Computed values

* paraelectric SbSI (space group Pnma): optB88-vdW, Reuss's bound, as under hydrostatic pressure bulk modulus 19 GPa
* TlBiTe2 (space group R-3m): r²SCAN lattice constant a 4.555 Å, lattice constant c 23.824 Å; vs measured: a = 4.527 Å (X-ray diffraction)